Computed values

When monoclinic YBiTa₂O₈ in P2, monoclinic is calculated with r2SCAN+rVV10, the formation energy is -3.03 eV/atom.

We ran r2SCAN on trigonal ordered Ga₀.₅Al₀.₅ in P-3m1, trigonal and found that its formation energy is 0.05 eV/atom.

When TiPtGa in P63/mmc is calculated with r2SCAN, the formation energy is -0.89 eV/atom.

When hexagonal Y₂Os₃Be in P6₃/mmc, hexagonal is calculated with r2SCAN, the formation energy is -0.26 eV/atom.

We ran r2SCAN on triclinic Na₂SiTe₄ in P-1, triclinic and found that its formation energy is -0.56 eV/atom.

When rhombohedral Tl₃InCl₄ in R-3m, rhombohedral is calculated with r2SCAN+rVV10, the formation energy is -1.15 eV/atom.

When trigonal SbTe₂ in P-3m1, trigonal is calculated with PBEsol, the formation energy is -0.05 eV/atom.

When BiHg2BeF7 in P1 is calculated with r2SCAN, the formation energy is -2.34 eV/atom.

We ran r2SCAN on tetragonal Th₂AlH₄ in I4/m, tetragonal and found that its formation energy is -0.51 eV/atom.

We ran r2SCAN on orthorhombic ScTeCl in Pmmn, orthorhombic and found that its formation energy is -1.85 eV/atom.

We ran r2SCAN on orthorhombic NbGe₂ (niobium digermanide) in Fddd, orthorhombic and found that its formation energy is -0.29 eV/atom. When NbGe2 (hexagonal, P6222) is measured, the formation enthalpy is -87.1 kJ/mol (298 K, derived from disproportionation temperature and thermodynamic data).

We ran r2SCAN+rVV10 on Zr2Zn in I4/mmm and found that its formation energy is -0.20 eV/atom.

When BaAu4Cd2 in Pnnm is calculated with r2SCAN, the formation energy is -0.49 eV/atom.

We ran r2SCAN+rVV10 on NaMgH3 in Pnma and found that its formation energy is -0.31 eV/atom. Experimentally, it has a formation enthalpy of -145 kJ/mol (from hydrogen's equilibrium pressures).

When HfAuZn in P63/mmc is calculated with r2SCAN, the formation energy is -0.41 eV/atom.

When triclinic VO₂F (vanadium dioxyfluoride) in P1, triclinic is calculated with r2SCAN, the formation energy is -2.64 eV/atom.